zinc sulfide (ZnS) [P63mc], +0.75% [1-100] uniaxial strain | r²SCAN | length of lattice vector a 3.829 angstrom | c lattice constant 49.70 angstrom | mass per unit volume 4.124 g cm⁻³ | mean nearest-neighbor separation 2.334 angstrom | shortest bond length from S to its first coordination sphere 2.333 angstrom | maximum distance from S to its first-shell neighbors 2.342 angstrom [measured: unstrained ZnS (16-layer polytype, P63mc): a = 3.82, c = 50.08 Å (diffraction); unstrained ZnS (hexagonal, P63mc): density 4.09 g/cm³]